Simulation summary

formula & symmetry & system & experiment & method & remark & result \\
\hline
L12 Ni$_3$Fe & Pm-3m & - & ordered moment 2.97 μB (for Fe, neutron diffraction) & DFT (LDA) & - & electronic density of states near the Fermi level (within about 0.2 eV) 0.788 states/eV per atom; average electron speed at the Fermi level 3.059 10⁵ m/s; DOS spin polarization near E$_F$ -59.76 %; highest spin magnetic moment among all atomic sites 2.783 Bohr magnetons \\
cubic BaTiO3 & Pm-3m & -3% biaxial strain in the (110) plane & - & DFT-PBE & - & directionally averaged hole effective mass (harmonic mean) 1.125 mₑ; strain energy 28.88 meV per atom; average in-plane normal stress (+ tensile, − compressive) -12.47 GPa \\
monoclinic Na$_3$Y$_3$Se$_5$S & Cm & at 1 GPa & - & CHGNet 0.3.0 (machine-learned potential) & - & V/N 24.8 Å³ per atom \\
tetragonal RhCuAl$_2$ & P4mm & - & - & DFT-PBE & - & V/N 14.0 Å³ per atom \\
tetragonal LaCuOSe & P4/nmm & +1% uniaxial strain along [100] & - & DFT-PBEsol & - & lowest zone-centre optic mode frequency (negative when imaginary) 51.90 cm⁻¹; average high-frequency dielectric constant 8.288; long-wavelength index of refraction (isotropic average) 2.879 \\
In8WSSe6 & P3m1 & at 1.5 GPa & - & DFT-r2SCAN & - & calculated band gap E$_g$ 0.00 eV \\
trigonal Y$_2$O$_2$S & - & +2% biaxial strain in the (11-20) plane & - & DFT-PBE & - & electron effective mass m* 0.68 mₑ \\
monoclinic ZnSnO$_3$ & C2/m & +1.5% uniaxial strain along [001] & ZnSnO3 (phase not stated): band gap 3.5 eV (1e+20 carriers per cm³) & HSE06@PBE & - & calculated band gap E$_g$ 2.38 eV \\
Sc2Al & P63/mmc & - & - & PW91 & doubtful: it includes the strain energy of another functional's geometry & formation energy per atom -0.36 eV/atom \\
rhombohedral ordered Mg$_{0.5}$Zn$_{0.5}$O & R-3m & -1% uniaxial strain along [11-20] & - & rigid-ion Morse (force field) & - & lowest zone-centre optic mode frequency (negative when imaginary) 122.2 cm⁻¹ \\
monoclinic Al$_6$Se$_7$ & P2$_1$/m & - & - & DFT-PBEsol & - & D$_{calc}$ 4.427 g/cm^3; nearest-neighbor distance averaged over all atoms 2.527 Å; lattice parameter a 8.721 Å; lattice constant b 3.785 Å; unit cell dimension c 16.51 Å; interaxial angle β in the conventional cell 100.3 degrees \\
NaI & Fm-3m & +2.4% biaxial strain in the (110) plane, other dimensions held & - & DFT (LDA) & - & strain energy 5.449 meV per atom; average in-plane normal stress (+ tensile, − compressive) 1.118 GPa \\